Computed values

DFT-r2SCAN gives Y2SnGe2 (P4/mbm) (remark: elastically unstable) an elastic constant C11 of 45.8 GPa, an elastic constant C12 of 128 GPa, an elastic constant C13 of 47.4 GPa, an elastic constant C33 of 146 GPa, an elastic constant C44 of 21.2 GPa and an elastic constant C66 of 12.7 GPa.
DFT-r2SCAN gives Ca4Ir2Zn3 (No. 12) a hyperbolic window width of 0.00 eV and a ⟨ε_2^inter⟩ (800–2500 nm) of 33.
DFT-r2SCAN predicts that LaAuGa5 (No. 123) has a DOS at the Fermi level of 0.38 per eV per atom.
r2SCAN+rVV10 gives CaBi2 (I41/amd) a volume of 30.6 Å³/atom. Measurements on CaBi2 (Cmcm) find a volume of 30.82 Å³/atom (diffraction).